{"formula": "tetragonal Ga2SnS", "sg": "No. 122", "xc": "LDA", "atomic volume [Å³/atom]": 23.8}
{"formula": "hexagonal rubidium dichloroiodate", "sg": "No. 194", "xc": "r2SCAN+D3(BJ)", "formation energy [eV atom⁻¹]": -1.36, "experiment": "RbICl2 (Pnma): formation enthalpy = -491.3 kJ/mol (powder, reaction calorimetry with aqueous silver nitrate)"}